Simulation summary

r²SCAN gives InGa3P2As2 (space group R3m) (+1.12% shear strain between [0001] and [1-100]) an energy difference ΔE with respect to the unstrained lattice of 0.353 meV atom⁻¹ and a shear stress of 0.443 GPa.

PBEsol predicts that Sr2OPo (space group P4/nmm, tetragonal) ([001]–[110] shear strain: +4.5%) (remark: without LO-TO splitting) has a highest optical phonon frequency at Γ of 383 cm^-1.

r²SCAN gives Nb4V2C3 (space group P31m, trigonal) a mean atomic volume of 13.1 Å^3/atom.

HSE06 gives Mo2Ru4AgAl (space group R-3m, rhombohedral) (remark: without LO-TO splitting) a highest optical phonon frequency at Γ of 374 cm^-1.

HISS gives WAu4 (space group R-3m, rhombohedral) a D(E) averaged from about 0.2 eV below to about 0.2 eV above EF of 0.396 states/eV per atom.

PET-OMAD-S (machine-learned potential) predicts that monoclinic gallium oxide (biaxially strained by +3% in the (010) plane) has an energy difference ΔE with respect to the unstrained lattice of 19.52 meV atom⁻¹ and a mean in-plane stress σ∥ (positive = tensile) of 9.415 GPa.

r²SCAN gives Sn7C (space group P-43m, cubic) a D(E) averaged from about 0.2 eV below to about 0.2 eV above EF of 0.281 states/eV per atom.

PBEsol gives Fr3OBr (space group P6_3/mmc, hexagonal) a theoretical band gap of 1.32 eV.

LDA gives HfTaO4 (space group I41md) a D(E) averaged from about 0.4 eV below to about 0.4 eV above EF of 0.470 states/eV per atom.

PET-OMat-S (machine-learned potential) gives Ni3WB4 (space group Cm, monoclinic) a Voigt–Reuss–Hill shear modulus of 95.47 GPa, an E_Hill of 255.4 GPa, a max. Γ phonon freq. (computed cell) of 770.5 cm^-1, an energy of mixing ΔE_mix (reference states: WB and NiB, both in space group Cmcm) of 79.83 meV atom⁻¹, a Poisson's ratio νH in the Hill approximation of 0.337 and a polycrystalline longitudinal sound velocity of 6.433 km/s.

LDA gives Ag2CuAsS4 (space group I-42m) a mean atomic volume of 20.1 Å^3/atom.

HSE06 gives TaW5Mo2 (space group I4/mmm, tetragonal) a D(E) averaged from about 0.2 eV below to about 0.2 eV above EF of 0.337 states/eV per atom.

LDA predicts that RbAg2F3 (space group Immm, orthorhombic) has a mean atomic volume of 15.7 Å^3/atom.

r²SCAN predicts that Pb4SiGe5 (space group Cm, monoclinic) (at the lattice parameters of Sn4SiGe5) has a D(E) averaged from about 0.2 eV below to about 0.2 eV above EF of 0.086 states/eV per atom.

r²SCAN predicts that Fr2SeS2 (space group Cmc2_1, orthorhombic) has a relative permittivity εr (electronic contribution, averaged over directions) of 3.904 and a static refractive index n(0) averaged over directions of 1.976.

BEEF-vdW gives InGeTe3 (space group P-31m, trigonal) (remark: doubtful) a directionally averaged hole effective mass (harmonic mean) of 0.299 mₑ.

r²SCAN gives Mg4P2O (space group I4/mmm, tetragonal) a directionally averaged hole effective mass (harmonic mean) of 0.589 mₑ.

r²SCAN+rVV10 gives SrCdS2O8 (space group P-3m1, trigonal) (remark: doubtful) a directionally averaged hole effective mass (harmonic mean) of 2.613 mₑ.

r²SCAN gives Zr2Nb2CN (space group P3m1) a D(E) averaged from about 0.2 eV below to about 0.2 eV above EF of 0.632 states/eV per atom.

In experiments on unstrained Ni2CuSn (Fm-3m), the volume is 13.05 Å³/atom (diffraction). r²SCAN predicts that Ni2CuSn (space group I4/mmm) (+1% biaxial strain in the (001) plane) has a mean atomic volume of 13.0 Å^3/atom.

HSE12s gives Ti8Hg (space group I4/mmm, tetragonal) a mean atomic volume of 17.5 Å^3/atom.

r²SCAN gives MgCdSSe (space group P4/mmm, tetragonal) a frequency of the lowest Γ-point optical mode (negative values denote imaginary frequencies) of 71.52 cm^-1.

r²SCAN predicts that LiTeO3F (space group C2/m, monoclinic) (remark: doubtful) has a directionally averaged hole effective mass (harmonic mean) of 4.380 mₑ.

BLYP gives CaZnTa2N2O4 (space group I-42m, tetragonal) (remark: doubtful) a relative permittivity εr (electronic contribution, averaged over directions) of 8.959 and a static refractive index n(0) averaged over directions of 2.993.

GFN1-xTB (tight binding) predicts that w-boron nitride (space group P6_3mc, hexagonal) (-1.2% axial strain in the [1-100] direction) has an energy difference ΔE with respect to the unstrained lattice of 2.351 meV atom⁻¹ and a uniaxial stress (+ tensile, − compressive) of -10.69 GPa.

rVV10 gives SnP (space group C2/m) a mean atomic volume of 26.7 Å^3/atom.

HSE06 gives CaMgZn2Al (space group I-4m2, tetragonal) (biaxially strained by -1.5% in the (001) plane) a frequency of the lowest Γ-point optical mode (negative values denote imaginary frequencies) of 108.0 cm^-1.

HSE06 gives ZnZrRh (space group P4/nmm, tetragonal) a D(E) averaged from about 0.4 eV below to about 0.4 eV above EF of 0.447 states/eV per atom.

vdW-DF-cx gives LaGaAl (space group C2/m) a D(E) averaged from about 0.2 eV below to about 0.2 eV above EF of 0.468 states/eV per atom.

In experiments on unstrained SrTiO3 (Pm-3m), the electronic permittivity is 6.1 (from refractive index squared) and the refractive index is 2.49 (average index). r²SCAN+D3(BJ)-ATM predicts that strontium titanate (space group P2_1/m, monoclinic) (+3% axial strain in the [001] direction) has a relative permittivity εr (electronic contribution, averaged over directions) of 3.327 and a static refractive index n(0) averaged over directions of 1.824.

MACE-MPA-0 (machine-learned potential) gives BaNiZnF6 (space group P312, trigonal) a single-crystal elastic constant C44 of 30.21 GPa, a Poisson's ratio νH in the Hill approximation of 0.322, a polycrystalline longitudinal sound velocity of 4.601 km/s, a speed of sound (shear waves, polycrystal) of 2.360 km/s and an elastic Debye temperature θD of 311.8 K.

rVV10 predicts that Hf2Sn2PtS10 (space group P-3m1, trigonal) has an electron effective mass m* of 0.56 mₑ.